{"formula": "Ti2AgAl3", "sg": "R-3m", "case": "Hg substituting for Al, 1 in 12", "xc": "r2SCAN meta-GGA", "a-axis lattice constant [Å]": 5.250, "cell length c [Å]": 12.44, "mean dopant-site bond length (CN = 6) [Å]": 2.661, "atomic volume change ΔΩ/Ω_0 [%]": 1.623}
{"formula": "ScOBr (scandium oxide bromide)", "case": "zirconium replacing scandium (Zr_Sc) in a sheet, 1 out of 8", "xc": "HSE06 hybrid DFT", "a-axis lattice constant [Å]": 3.565, "b lattice parameter [Å]": 3.976, "thickness t measured between outermost atomic centres [Å]": 5.870, "mean dopant-site bond length (CN = 4) [Å]": 2.195, "areal strain based on area per atom [%]": 1.037}
{"formula": "Ruddlesden-Popper Sr₃Mn₂O₇", "xc": "r2SCAN meta-GGA", "remark": "not the ground state", "a-axis lattice constant [Å]": 3.802, "cell length c [Å]": 20.03}
{"formula": "AgPS", "sg": "Pnma", "xc": "r2SCAN meta-GGA", "a-axis lattice constant [Å]": 11.99, "b lattice parameter [Å]": 3.542, "cell length c [Å]": 5.876}
{"formula": "HfZr₅TiN₇", "sg": "Cm", "xc": "r2SCAN meta-GGA", "a-axis lattice constant [Å]": 5.553, "b lattice parameter [Å]": 3.205, "cell length c [Å]": 18.40}
{"formula": "RbHgSbSe₃", "sg": "P2₁/c", "observed": "a = 7.758, b = 11.234, c = 8.849 Å (X-ray diffraction, on the paper's own axes)", "xc": "HSE06 hybrid DFT", "a-axis lattice constant [Å]": 8.004, "b lattice parameter [Å]": 11.47, "cell length c [Å]": 9.048, "crystal density [g/cm3]": 5.369, "nearest-neighbor distance averaged over all atoms [Å]": 2.760, "β angle of the conventional unit cell [°]": 106.2}
{"formula": "Cu₂CdSnSSe₃", "sg": "Cm", "case": "iodine replacing selenium (I_Se) (site 2 of 2), 1 out of 12", "xc": "r2SCAN meta-GGA", "a-axis lattice constant [Å]": 8.212, "b lattice parameter [Å]": 8.225, "cell length c [Å]": 7.055, "mean dopant-site bond length (CN = 4) [Å]": 2.847, "atomic volume change ΔΩ/Ω_0 [%]": 2.554}
{"formula": "Y₂AgCu₄Ga₃", "sg": "C222", "xc": "r2SCAN meta-GGA", "a-axis lattice constant [Å]": 5.801, "b lattice parameter [Å]": 5.809, "cell length c [Å]": 10.22}
{"formula": "NaCl-type indium monoarsenide", "case": "silicon replacing indium (Si_In), 6.25% Si doping", "xc": "r2SCAN meta-GGA", "a-axis lattice constant [Å]": 5.666, "mean dopant-site bond length (CN = 6) [Å]": 2.590, "atomic volume change ΔΩ/Ω_0 [%]": -1.063}
{"formula": "Y₃Rh₂Sn", "sg": "P4/mmm", "xc": "r2SCAN meta-GGA", "a-axis lattice constant [Å]": 3.424, "cell length c [Å]": 11.36, "crystal density [g/cm3]": 7.373, "nearest-neighbor distance averaged over all atoms [Å]": 3.011, "closest atom–atom distance [Å]": 2.943}
{"formula": "La₂Ni₄P₃", "sg": "I4̄m2", "xc": "r2SCAN meta-GGA", "a-axis lattice constant [Å]": 3.981, "cell length c [Å]": 18.54, "crystal density [g/cm3]": 6.843, "nearest-neighbor distance averaged over all atoms [Å]": 2.454, "closest atom–atom distance [Å]": 2.232}
{"formula": "GaN (gallium mononitride)", "sg": "P6̄m2", "observed": "GaN (P63mc): density 6.1 g/cm³ (298 K)", "xc": "r2SCAN+rVV10", "a-axis lattice constant [Å]": 3.204, "crystal density [g/cm3]": 5.294, "nearest-neighbor distance averaged over all atoms [Å]": 1.850, "average distance d_avg from Ga to the 3 nearest atoms [Å]": 1.850}
{"formula": "Mg3Zn5S8", "sg": "P3m1", "case": "P substituting for S (site 5 of 8), 1 in 24", "xc": "r2SCAN meta-GGA", "a-axis lattice constant [Å]": 3.874, "cell length c [Å]": 25.60, "mean dopant-site bond length (CN = 4) [Å]": 2.499, "atomic volume change ΔΩ/Ω_0 [%]": 0.475}
{"formula": "LaYRu2Zn", "sg": "Cm", "xc": "r2SCAN meta-GGA", "a-axis lattice constant [Å]": 9.421, "b lattice parameter [Å]": 5.695, "cell length c [Å]": 4.334}
{"formula": "Ta₃NbN₄", "sg": "Imm2", "xc": "GGA-PBEsol", "a-axis lattice constant [Å]": 2.928, "b lattice parameter [Å]": 11.48, "cell length c [Å]": 5.072, "crystal density [g/cm3]": 13.48, "nearest-neighbor distance averaged over all atoms [Å]": 2.213, "closest atom–atom distance [Å]": 2.210}
{"formula": "Pb₇S₄Se₃", "sg": "C2/m", "case": "phosphorus replacing selenium (P_Se) (site 2 of 2), 1 out of 9", "xc": "r2SCAN meta-GGA", "a-axis lattice constant [Å]": 7.403, "b lattice parameter [Å]": 4.249, "cell length c [Å]": 24.66, "mean dopant-site bond length (CN = 6) [Å]": 2.909, "atomic volume change ΔΩ/Ω_0 [%]": -0.937}
{"formula": "PbB₂ZrO₆", "sg": "R3̄", "xc": "HSE06 hybrid DFT", "a-axis lattice constant [Å]": 5.063, "cell length c [Å]": 16.85}
{"formula": "NaCaVO₄", "sg": "Cmcm", "observed": "a = 5.869, b = 9.3, c = 7.156 Å (powder XRD, on the paper's own axes)", "xc": "r2SCAN meta-GGA", "a-axis lattice constant [Å]": 5.876, "b lattice parameter [Å]": 9.262, "cell length c [Å]": 7.120}
{"formula": "CdSnPSb", "sg": "I2₁2₁2₁", "case": "silicon replacing tin (Si_Sn), 1 out of 8", "xc": "r2SCAN meta-GGA", "a-axis lattice constant [Å]": 6.140, "b lattice parameter [Å]": 6.276, "cell length c [Å]": 12.19, "mean dopant-site bond length (CN = 4) [Å]": 2.445, "atomic volume change ΔΩ/Ω_0 [%]": -1.947}
{"formula": "MgPd₁₄Sb", "sg": "P4/mmm", "case": "platinum replacing palladium (Pt_Pd) (site 1 of 5), 1 out of 28", "xc": "r2SCAN meta-GGA", "a-axis lattice constant [Å]": 5.594, "cell length c [Å]": 7.804, "mean dopant-site bond length (CN = 12) [Å]": 2.781, "atomic volume change ΔΩ/Ω_0 [%]": 0.026}
{"formula": "SrZnO₂ (strontium zincate)", "sg": "R3̄m", "case": "nitrogen replacing oxygen (N_O), 1 out of 14", "xc": "r2SCAN meta-GGA", "a-axis lattice constant [Å]": 3.824, "cell length c [Å]": 18.02, "average distance from the dopant site to its nearest neighbor [Å]": 1.782, "atomic volume change ΔΩ/Ω_0 [%]": 0.680}
{"formula": "CdIn₂O₄ (cadmium indium oxide)", "sg": "I4₁/amd", "case": "niobium replacing indium (Nb_In), 1 out of 8", "xc": "r2SCAN meta-GGA", "a-axis lattice constant [Å]": 6.546, "cell length c [Å]": 9.161, "mean dopant-site bond length (CN = 6) [Å]": 2.086, "atomic volume change ΔΩ/Ω_0 [%]": 0.812}
{"formula": "V4GaSiN2", "sg": "P-6m2", "case": "In substituting for V (site 1 of 2), 1 in 16", "xc": "r2SCAN meta-GGA", "a-axis lattice constant [Å]": 2.927, "cell length c [Å]": 12.56, "mean dopant-site bond length (CN = 3) [Å]": 2.381, "atomic volume change ΔΩ/Ω_0 [%]": 3.182}
{"formula": "NiAs-type palladium monotelluride", "case": "selenium replacing tellurium (Se_Te), 1 out of 16", "xc": "r2SCAN meta-GGA", "a-axis lattice constant [Å]": 4.161, "cell length c [Å]": 5.743, "mean dopant-site bond length (CN = 6) [Å]": 2.765, "atomic volume change ΔΩ/Ω_0 [%]": -0.908}